Calculated properties

We ran LDA on olivine-type LiCoPO₄ (+3% uniaxial strain along [010], other dimensions held) and found that its net magnetic moment is 0.43 μB/atom. In experiments on unstrained LiCoPO4 (olivine, orthorhombic, Pnma), the saturation moment per atom is 0.5143 μB (along b, pulsed-field magnetization).
When HfN [P6₃mc, #186] is calculated with PBE, the formation energy is -1.28 eV/atom. Measurements on HfN (NaCl type, Fm-3m) find a formation enthalpy of -369.4 kJ/mol.
When Sn₂CGe [P3m1, #156] is calculated with LDA, the elastic constant C13 is 44.05 GPa, the elastic constant C33 is 184.6 GPa, the elastic constant C44 is 39.17 GPa, the Poisson's ratio (Hill average) is 0.277, the Vickers hardness (empirical estimate) is 6.358 GPa and the longitudinal speed of sound in a polycrystal is 4.607 km/s.
When Cr₂Ni₆As₃ [Pmmn, #59] is calculated with PBE, the largest spin moment on one atom is 2.650 μB.
We ran MACE-MPA-0 (machine-learned potential) on GaAlSb2 [F-43m] and found that its bulk modulus is 52 GPa.
We ran PET-OMAD-S (machine-learned potential) on ordered Ge₀.₇₅Si₁.₂₅C [Pm, #6] (-1.6% biaxial strain in the (100) plane) and found that its volume is 13.2 Å³/atom.
When akimotoite (MgSiO₃) (+3% biaxial strain in the (0001) plane) is calculated with r2SCAN, the computed band gap is 6.21 eV. In the lab, unstrained MgSiO3 (enstatite, Pbca) shows a band gap of 8.8 eV (300 K, normal-incidence specular reflectance).
When Mg₂PI [R3m, #160] is calculated with RPBE, the mean electron effective mass is 0.21 m_e.
We ran PBEsol on Pt2Ru2GeSi3 [Pm] (+3% biaxial strain in the (001) plane, other dimensions held) and found that its energy relative to the unstrained cell is 35.05 meV/atom and its mean in-plane stress, positive in tension is 11.65 GPa.
When a nanosheet of ZnBi₂Te₄ (+3.6% biaxial strain in its plane) is calculated with HSE06@PBE, the electron affinity is 4.61 eV.
We ran PBEsol on NaHS [P21/m] (+1.8% shear strain between [001] and [010]) and found that its mean distance to the nearest neighbour is 1.769 Å, its shortest distance from S to its first shell of neighbours is 1.366 Å and its longest distance from S to its first shell of neighbours is 1.366 Å.
We ran PBE on CuSn₃ [C2/m, #12] (at 4 GPa) and found that its density of states within about 0.2 eV of the Fermi level is 0.437 states/eV per atom.
When CoAl₂B₆ [R-3m, #166] is calculated with PBE (remark: not the ground state), the formation energy is -0.03 eV/atom.
When Sn5SSeTe3 [I4mm] (+2% biaxial strain in the (110) plane) is calculated with PBE, the strain normal to the (110) plane is -0.248 %.
When HfSnO4 [Cmmm] (+1.2% uniaxial strain along [100]) is calculated with PET-OMAD-S (machine-learned potential), the lowest optical phonon at the zone centre (negative if imaginary) is 42.84 cm⁻¹.
When MoRe [R-3m, #166] is calculated with PBE, the volume is 15.4 Å³/atom.
We ran PBE0 on Sr₃Ti₂SnO₉ [P4/mmm, #123] (-2.4% uniaxial strain along [001]) and found that its computed smallest direct gap is 4.455 eV.
When Ge3Si3N8 [C2] (+1.6% uniaxial strain along [001]) is calculated with PBE, the computed band gap is 2.97 eV.
We ran RPBE on TaWMo2 [P2/m] (-2% biaxial strain in the (001) plane) and found that its density of states within about 0.2 eV of the Fermi level is 0.430 states/eV per atom, its mean Fermi velocity is 7.241 10⁵ m/s, its energy relative to the unstrained cell is 17.12 meV/atom and its mean in-plane stress, positive in tension is -8.297 GPa.
When B2 TiCo is calculated with PBE (remark: doubtful), the lattice constant a is 2.969 Å, the density is 6.776 g/cm³ and the mean distance to the nearest neighbour is 2.571 Å. Measurements on it find a = 2.986 Å (powder, X-ray diffraction).
We ran PET-MAD-S 1.6 (machine-learned potential) on CdZnSeTe [R3m, #160] (+1.6% biaxial strain in the (0001) plane) and found that its lowest optical phonon at the zone centre (negative if imaginary) is 40.35 cm⁻¹.
We ran PBE on Al₂CS [R3m, #160] (-2.4% biaxial strain in the (0001) plane) and found that its volume is 15.1 Å³/atom.
We ran Stillinger-Weber (force field) on Hg₂Zn₂SeSTe₂ [P3m1, #156] (+1.5% uniaxial strain along [0001]) and found that its volume is 27.5 Å³/atom.
We ran RPBE on alpha-Al and found that its elastic constant C44 is 39.89 GPa, its Poisson's ratio (Hill average) is 0.311, its longitudinal speed of sound in a polycrystal is 6.982 km/s, its transverse speed of sound in a polycrystal is 3.655 km/s and its elastic Debye temperature is 479.5 K. In the lab, Al (Fm-3m) shows a C44 of 28.5 GPa (cubic, single crystal, 298 K), a Poisson's ratio of 0.34, a longitudinal speed of sound of 6.42 km/s (approximate), a transverse speed of sound of 3.13 km/s and a Debye temperature of 395 K (approximate value).